Computed values

At the PET-OMAD-S (machine-learned potential) level, Au2InAlSSe3 (space group #1) shows a formation enthalpy of -0.41 eV per atom. According to r²SCAN, CsUF6 (space group R-3) has a highest spin moment of any atom of 1.102 μ_B. According to r²SCAN, Ti4Ir2Si3Ge (space group #74) has a formation enthalpy of -0.89 eV per atom. According to LDA, C6H22Br4N2Sn (space group #2) (3 GPa) has a conduction-band effective mass of 1.01 m₀. According to GGA-PBEsol, TiV5Ge2 (space group #115) (12 GPa) has an atomic volume of 12.7 Å³/atom. At the r²SCAN+rVV10 level, ordered ZrSe1.2Te0.8 (space group #164) shows a c33 of 37.25 GPa, a c44 of 11.80 GPa and a Poisson's ratio (Voigt–Reuss–Hill average) of 0.219. In the lab, unstrained CdS (wurtzite, P63mc) shows an electron mass of 0.205 m_e (single crystal, exciton magneto-absorption). At the GGA-PBEsol level, hexagonal CdS ((10-10) plane strained biaxially by -2%) shows a conduction-band effective mass of 0.12 m₀. At the HISS level, Hf4Zn2Sn5 (space group #10) shows an atomic volume of 21.1 Å³/atom. According to HSE, Cs2ZnGeSe4 (space group #125) has a calculated Eg of 2.34 eV. According to PBE0@PBE, cubic double perovskite Sr2ZnWO6 has a calculated minimum direct energy gap of 5.626 eV. At the rVV10 level, C4H4Cl2 (space group #2) (3 GPa) (remark: doubtful) shows a hole eff. mass (directional harmonic avg.) of 1.871 m₀. According to r²SCAN, Ti (space group P6/mmm) (+1% uniaxial strain along [0001], other dimensions held) has a mean NN distance of 2.709 Å, a shortest Ti–neighbor distance in the first coordination shell of 2.637 Å and a maximum distance from Ti to its first-shell neighbors of 2.998 Å. According to PET-OMat-S (machine-learned potential), V2Cu3Ni3 (space group Pmmm) (remark: without LO-TO splitting) has a highest phonon wavenumber at q = 0 (without LO–TO splitting) of 260 cm⁻¹. According to HSE, MoPd3 (space group #166) has an atomic volume of 14.9 Å³/atom. At the HSE level, Sn3HfS3Se5 (space group P3m1) (+1% biaxial strain in the (0001) plane) shows a strong-absorption onset (α = 10 μm⁻¹) of 2.332 eV, a R(589 nm) of 30.98 %, an index of refraction at 589 nm of 3.503, an extinction coefficient at 589 nm of 0.155, an index of refraction at 193 nm of 2.434 and an extinction coefficient at 193 nm of 2.284. According to r²SCAN, Ir4Mn (space group #166) (remark: not the ground state) has a net magnetization of 0.73 μ_B/atom. At the optB88-vdW level, stannite Cu2ZnSiTe4 (space group #121) shows an atomic volume of 28.1 Å³/atom. According to HSE06+D3(BJ), HfZrPtS3Se3 (space group Cm) has a calculated minimum direct energy gap of 1.457 eV and a median energy of optical excitations of 3.941 eV. At the r²SCAN level, Sc2FeGa4Sn2 (space group #139) ((001) plane strained biaxially by +0.75%) (remark: doubtful) shows a D(E) averaged from about 0.2 eV below to about 0.2 eV above EF of 0.241 states/eV per atom. At the PET-OMat-S (machine-learned potential) level, Au3SiTe4 (space group I-42m) (remark: without LO-TO splitting) shows a highest phonon wavenumber at q = 0 (without LO–TO splitting) of 285 cm⁻¹. According to r²SCAN, Al5NAs3Sb (space group Cm) has a formation enthalpy of -0.46 eV per atom. According to r²SCAN, Mn2FeCo (space group Imm2) (remark: doubtful) has a μ_orb of the most magnetic element of 0.047 μ_B. According to evGW0@PBEsol, Cd5OTe4 (space group #119) (uniaxial [001] strain of -3.6%) has a calculated minimum direct energy gap of 1.080 eV. At the PET-OMat-S (machine-learned potential) level, CdGe3C2 (space group #156) shows a wavenumber of the lowest-lying optical phonon at the Brillouin zone centre (negative if imaginary) of 68.41 cm⁻¹. At the r²SCAN level, CuAgSbO3 (space group #7) shows an atomic volume of 13.5 Å³/atom. According to HSE, BeLi2SiTe4 (space group #121) (remark: doubtful: it includes the strain energy of another functional's geometry) has a formation enthalpy of -0.56 eV per atom. Measurements on HgS (F-43m) find a volume of 25.05 Å³/atom (diffraction). According to GGA-PBEsol, wurtzite HgS (space group #186) has an atomic volume of 25.5 Å³/atom. According to HSE, zircon-type YVO4 (+2% (100) biaxial strain, out-of-plane dimension fixed) (remark: doubtful: two programs disagree under PBEsol) has an energy relative to the unstrained structure of 10.91 meV atom⁻¹. At the PBEsol+DMFT level, PtMoO4 (space group #13) shows a calculated Eg of 0.00 eV. As measured, Ar (fcc, Fm-3m) at ambient pressure has a band gap of 14.15 eV. According to HSE06+D3, fcc Ar (4 GPa) has a calculated minimum direct energy gap of 10.87 eV and a hole eff. mass (directional harmonic avg.) of 1.629 m₀. According to LDA, Ba6Ni5Se15 (space group R32) has a calculated Eg of 0.00 eV. At the r²SCAN level, In3Ga2P5 (space group P4/mmm) shows a lattice parameter a of 3.540 Å, a lattice parameter c of 16.60 Å, a calculated density of 5.100 g cm⁻³ and a mean NN distance of 2.484 Å.